Simulation summary

[DFT-HSE06] BaZnP, (010) surface slab, approximately 12 Å thick, indexed in the ordered unit cell, with Cd on the outermost Zn sites: calculated min. direct gap = 0.780 eV
[HSE12s] Hf₂ZrSiC₄ in P3m1, (112̄0) surface, 5.2 Å thick layer: calculated min. direct gap = 1.142 eV
[r²SCAN+D3(BJ)-ATM] KAg₂VO₄ in I4̄2m, (100) surface, 5.8 Å thick layer: calculated min. direct gap = 1.442 eV
[HISS+SOC] BaMgSi in Pnma, (010) surface, 11.9 Å thick layer: calculated min. direct gap = 0.502 eV
[DFT-HSE06] MgF2 in Pbcn, (010) surface, 5.6 Å film: calculated min. direct gap = 8.559 eV [experimental value: bulk MgF2 (P42/mnm): band gap = 12.0 eV]
[r²SCAN+SOC] YInSe₂ in R3m, (112̄0) surface, 8.1 Å thick layer: calculated min. direct gap = 1.807 eV
[DFT-HSE06] RbSbS₂ in P1̄, (001) surface, 11.5 Å thick layer: calculated min. direct gap = 2.693 eV
[HISS+SOC] KHBr₂ in I4/mcm, (100) surface, 7.3 Å thick layer: calculated min. direct gap = 6.171 eV
[HSEsol] BaScCuSe3 in P21/m, (010) surface, 6.0 Å film: calculated min. direct gap = 1.810 eV
[HSE12] RhPSe in P213, (001) surface, 11.6 Å film: calculated min. direct gap = 0.982 eV
[HSEsol] Rb₂Sb₂Al₂O₇ in P3̄m1, (101̄1) surface, 12.7 Å thick layer: calculated min. direct gap = 3.195 eV
[DFT-HSE06] Li2SrSnSe4 in I-42m, (100) surface, 3.5 Å film: calculated min. direct gap = 2.912 eV
[DFT-HSE06] LaVO₄ in P4/nbm, (100) surface, 5.7 Å thick layer: calculated min. direct gap = 4.924 eV
[r²SCAN+D3(BJ)] HfSn₂S₆ in C2/m, ultrathin sheet, 1 layer thick: calculated min. direct gap = 1.909 eV
[DFT (LDA)] CdO, (110) film, about 11 Å thick, with Zn for the outermost Cd: calculated min. direct gap = 0.849 eV
[r²SCAN+rVV10] SnAt2 in P63mc, sheet, 1 layer: calculated min. direct gap = 2.294 eV
[DFT-PBEsol] CsLiZrF₆ in P312: calculated min. direct gap = 7.019 eV
[DFT-r2SCAN] BaBi₂O₆ in P3̄1m, (112̄0) surface, 8.4 Å thick layer: calculated min. direct gap = 1.446 eV [experimental value: bulk BaBi2O6 (P-31m): optical gap = 1.93 eV (diffuse reflectance)]
[DFT-HSE06] CsGeBiBr₆ in P312, (112̄0) surface, 14.5 Å thick layer: calculated min. direct gap = 3.570 eV
[HSE12] GeTe2 in I-42d, (110) surface, 10.3 Å film: calculated min. direct gap = 1.170 eV
[DFT-HSE06] CaZrO₃ in R3̄: calculated min. direct gap = 6.596 eV
[HISS] ordered Cd₀.₆Zn₀.₄Te in I4̄m2, (100) surface, 8.9 Å thick layer: calculated min. direct gap = 2.595 eV [experimental value: Cd0.6Zn0.4Te (alloy, F-43m): band gap = 1.84 eV (film, 4.5 K, exciton photoluminescence plus binding energy)]
[DFT-HSE06] Cd₂HgS₂Se in Imm2, (010) surface, 8.4 Å thick layer: calculated min. direct gap = 1.855 eV
[HSE03] beta-BaZrF₆, (110) surface, 12.6 Å thick layer: calculated min. direct gap = 8.249 eV